Simulation summary

Formula & Space group & System & Method & Result & experiment \\
\hline
Si(OH)4 & I41/a & - & r²SCAN+rVV10 & magnetic moment 0.00 μB per atom & - \\
FeOF (iron(III) oxyfluoride) & P-6m2, No. 187 & - & r²SCAN+U & atomic volume 12.3 Å3/atom & - \\
BaAg2Ge2 & I4/mmm, No. 139 & - & r²SCAN+rVV10 & atomic volume 22.6 Å3/atom & volume 22.42 Å³/atom (diffraction) \\
Mg3N2 (trimagnesium dinitride) & P42/nmc, No. 137 & - & HSE06 & E_form -0.61 eV atom⁻¹ & Mg3N2 (Ia-3): formation enthalpy -115.2 kcal/mol (298 K) \\
Sc6Ta3N7 & R-3m, No. 166 & - & r2SCAN & charge-current spin polarization P_j (majority spin positive) 0.0 % & - \\
α-ThSi2-type LaSi2 & I41/amd & no spin & r2SCAN & shear elastic modulus 42 GPa; Young's modulus 108 GPa & - \\
MnO (manganese monoxide) & Pbca, No. 61 & - & PBE+U & theoretical band gap E_g 1.08 eV & MnO (Fm-3m): band gap 3.6 eV (298 K) \\
CaZrTeO6 & P312, No. 149 & - & HSE06 & theoretical direct band gap 4.75 eV & - \\
BaBe4O5 & Cmm2, No. 35 & - & r2SCAN & theoretical density 3.73 g/cc; decomposition energy ΔE_d (compound minus competing phases) 78 meV per atom; cohesion energy 6.02 eV atom⁻¹ & - \\
MnSiO3 & R-3 & double counting: following, kelvin: 600 & PBEsol+DMFT at 600 K & magnetic-ion character at the poorer band edge in DMFT, set to 0 if gapless or if a wide band determines the gap 0.0 %; site-averaged persistent magnetic moment μ_Mn in DMFT 4.8 μB & - \\
NaSrRuTcO6 & P21 & - & r2SCAN & atomic volume 11.6 Å3/atom & - \\
Ni3Cd2In & P6/mmm, No. 191 & - & r2SCAN & theoretical density 8.45 g/cc; cohesion energy 3.12 eV atom⁻¹; density of states at the Fermi level 0.55 per eV per atom & - \\
Cs2TiS3 & Cmcm, No. 63 & start: r²SCAN & G0W0 from r²SCAN & minimum direct G0W0 band gap (r2SCAN starting point) 2.71 eV; E_g,dir − E_g (G0W0 on r2SCAN) 0.00 eV & - \\
calcium chromite spinel & - & - & PBE & atomic volume 11.9 Å3/atom & CaCr2O4 (Pmmn): volume 11.79 Å³/atom (diffraction) \\
ilmenite magnesium metatitanate & - & - & r²SCAN+rVV10 & atomic volume 10.2 Å3/atom & volume 10.26 Å³/atom (diffraction) \\
Li2VCl4 & Cmmm, No. 65 & - & HSE06 & theoretical band gap E_g 4.47 eV & - \\
ThAl4C4 & I4/m, No. 87 & - & r2SCAN & atomic volume 12.5 Å3/atom & - \\
CrMnRuAl & F-43m, No. 216 & - & r2SCAN & E_form -0.37 eV atom⁻¹ & - \\
NaFePd2O6 & C2/m, No. 12 & compare: mixture & LDA against the same mixture & formation energy with respect to competing phases (LDA) 26 meV per atom & - \\
CuZnBeSe3 & Cc & - & r2SCAN & magnetic moment 0.00 μB per atom & - \\
FeTeSe & Pmn21, No. 31 & - & HSE06 & theoretical direct band gap 1.51 eV & - \\
rhombohedral perovskite caesium germanium bromide & - & - & rev-vdW-DF2 & atomic volume 34.9 Å3/atom & - \\
Ra2SbBr & I41/amd, No. 141 & - & HSEsol & atomic volume 44.8 Å3/atom & - \\
H6Si2O & I41md, No. 109 & - & PBE & atomic volume 20.2 Å3/atom & H6Si2O (P212121): volume 13.08 Å³/atom (diffraction) \\
Rb2PbThF8 & Pm, No. 6 & - & r2SCAN & magnetic moment 0.00 μB per atom & - \\
SbOCl5 & R3, No. 146 & - & r2SCAN & ε_∞ (r2SCAN) 3.30 & - \\
Cs4Pb4Sn5 & I4mm & - & PBE & E_form -0.23 eV atom⁻¹ & - \\
AuPO4 (gold(III) phosphate) & C2/c, No. 15 & - & r2SCAN & ΔE for O2 release 1.60 eV per molecule; mass loss as O2 in the first decomposition step 8.2 % & - \\
CsNO2 (caesium nitrite) & Imm2, No. 44 & - & r²SCAN+rVV10 & magnetic moment 0.00 μB per atom & - \\
CaCo2As2 & I4/mmm, No. 139 & - & r2SCAN & E_form -0.60 eV atom⁻¹ & - \\
Si4BiAs5 & P-3m1, No. 164 & - & HSE06 & theoretical band gap E_g 0.29 eV & - \\
K2PdSe2 & Immm, No. 71 & - & HSE06 & theoretical band gap E_g 1.66 eV & - \\